Computed values

formula	space group	case	lab value	theory	remark	result
Ni2MoWSi8	C222	-	-	DFT (PBE)	-	electronic DOS in a window of about ±0.4 eV centered on the Fermi energy 0.664 states/eV per atom
Ge4S3SeTe4	P3m1, No. 156	cell parameters taken from Sn4S3SeTe4	-	DFT (PBE)	doubtful: a control may not isolate what it is meant to, or may not be quite as described	electronic DOS in a window of about ±0.4 eV centered on the Fermi energy 0.699 states/eV per atom
Ti2TaRh6Pt3	Pmm2, No. 25	cell parameters taken from Ti2TaCo6Pt3	-	DFT (PBE)	-	electronic DOS in a window of about ±0.4 eV centered on the Fermi energy 0.455 states/eV per atom
L10 MnPt	-	-	ordered moment = 4.3 μB (powder, for Mn, 295 K, neutron diffraction)	LAK	doubtful: it relaxed to a cell whose proportions differ from the given one's by over 8%	electronic DOS in a window of about ±0.4 eV centered on the Fermi energy 0.293 states/eV per atom; max. atomic spin moment ms 4.126 μB
RuCoNiAl6	P-3m1, No. 164	P-3m1-ordered, unlike-pair fraction 33%	-	DFT (PBEsol)	-	electronic DOS in a window of about ±0.4 eV centered on the Fermi energy 0.515 states/eV per atom; energy relative to the ordered P3m1 structure -0.456 meV/atom
CoNi2Al3	P21/m, No. 11	-	-	DFT-LDA	-	electronic DOS in a window of about ±0.4 eV centered on the Fermi energy 0.533 states/eV per atom
Ga5AlN5P	P3m1, No. 156	+4.5% isotropic strain within the (0001) plane	-	PBE+D3	-	electronic DOS in a window of about ±0.4 eV centered on the Fermi energy 0.040 states/eV per atom; energy relative to the unstrained structure 47.61 meV/atom; mean biaxial stress (tension positive) 12.23 GPa
CuGe2Pb3O6	P4mm, No. 99	-	-	rSCAN	doubtful	electronic DOS in a window of about ±0.4 eV centered on the Fermi energy 0.112 states/eV per atom; spin polarization around the Fermi energy -6.44 %
MnTa2NbO8	Imm2, No. 44	-	-	DFT (PBEsol)	not the ground state	electronic DOS in a window of about ±0.4 eV centered on the Fermi energy 0.262 states/eV per atom; spin polarization around the Fermi energy -42.19 %; max. atomic spin moment ms 3.714 μB
TaNbS2Se2	P3m1, No. 156	-	-	DFT (PBE)	doubtful	electronic DOS in a window of about ±0.4 eV centered on the Fermi energy 0.667 states/eV per atom
ZrNbN2	P3m1	-	-	WC	-	electronic DOS in a window of about ±0.4 eV centered on the Fermi energy 0.400 states/eV per atom
GdB12	Fm-3m, No. 225	-	-	DFT (PBEsol)	-	electronic DOS in a window of about ±0.4 eV centered on the Fermi energy 0.087 states/eV per atom; spin polarization around the Fermi energy -18.04 %; max. atomic spin moment ms 6.716 μB
SiSe2	P63/mmc, No. 194	-	-	DFT (PBE)	doubtful	electronic DOS in a window of about ±0.4 eV centered on the Fermi energy 0.807 states/eV per atom
K2Sr8Si3S5	Fmm2	at 0.5 GPa	-	DFT (PBE)	doubtful: the average over energy may be far from the value at the Fermi level itself, and can even change the other way	electronic DOS in a window of about ±0.4 eV centered on the Fermi energy 0.470 states/eV per atom
MnNi2Si	Pm-3m, No. 221	-	-	DFT-LDA	not the ground state; doubtful: the average over energy may be far from the value at the Fermi level itself, and can even change the other way	electronic DOS in a window of about ±0.4 eV centered on the Fermi energy 0.769 states/eV per atom